crystal, space group, system, measured, method, remark, result
In4P3As, P3m1, +0.8% uniaxial strain along [0001], -, DFT-HSE06, -, calculated direct band gap 0.982 eV; E(ε) − E(0) 0.608 meV per atom; longitudinal stress in uniaxial tension (+) or compression (−) 0.925 GPa
BaMg2P2 (barium magnesium phosphide), Fddd, -, -, DFT-r2SCAN, without LO-TO splitting, highest-frequency Γ mode without LO–TO splitting 378 cm^-1
MnSc2S2Se2, P1, -, -, DFT-PBEsol, -, largest local spin magnetic moment μ_spin 4.014 μB
intermetallic TiV2Ga3, Cmmm, "uniaxial strain ∥ [010]: +2.4%, transverse dimensions constant", -, DFT-r2SCAN, -, ⟨dNN⟩ 2.672 Å; shortest Ga–neighbor distance in the first coordination shell 2.681 Å; maximum first-shell bond length around gallium 2.828 Å
Al6P3As2Sb, P-4m2, -, -, DFT-r2SCAN, -, "minimum optical phonon frequency ω_min at the Γ point (imaginary modes negative) 62.92 cm^-1; κl,avg (300 K) 37.79 W/m·K; lattice contribution to the thermal conductivity normal to the c axis at 300 K 45.45 W/m·K; c-axis component of the lattice thermal conductivity tensor at 300 K 22.46 W/m·K; average lattice thermal conductivity of the isotopically pure crystal at 300 K 38.16 W/m·K"
TeSe2, R-3m, -, -, RPA@r2SCAN, -, relative energy vs. the C2 polymorph 78.18 meV per atom
TaNbO2I4, Cm, -, -, HSE06+D3, -, average nearest-neighbor distance around Ta (CN = 2) 1.928 Å; average nearest-neighbor distance around Nb (CN = 2) 1.928 Å
intermetallic RhAl3, Cmcm, -, -, TPSS, -, DOS near EF (about ±0.2 eV) 0.258 states/eV per atom; relative energy vs. the P63/mmc polymorph -25.63 meV per atom
Cl, Fmmm, at 2 GPa, "Cl (Cmce) at ambient pressure: volume 27.53 Å³/atom (22 K, diffraction)", rev-vdW-DF2, -, mean atomic volume 24.7 Å3/atom
Ta2NbMn3Co3Ga3, Imm2, -, -, DFT-r2SCAN, -, K0 230 GPa
intermetallic ScCuGa2, R-3m, -, -, DFT-PBEsol, -, DOS near EF (about ±0.2 eV) 0.404 states/eV per atom; mean Fermi speed 6.112 10⁵ m/s; polycrystalline shear modulus in the Voigt-Reuss-Hill approximation 49.21 GPa; Young's modulus E in the Hill approximation 125.4 GPa; elastic constant C11 196.1 GPa; elastic constant C12 66.74 GPa
YAg5Sb (yttrium silver antimonide), P4/mmm, -, -, DFT (LDA), -, DOS near EF (about ±0.2 eV) 0.513 states/eV per atom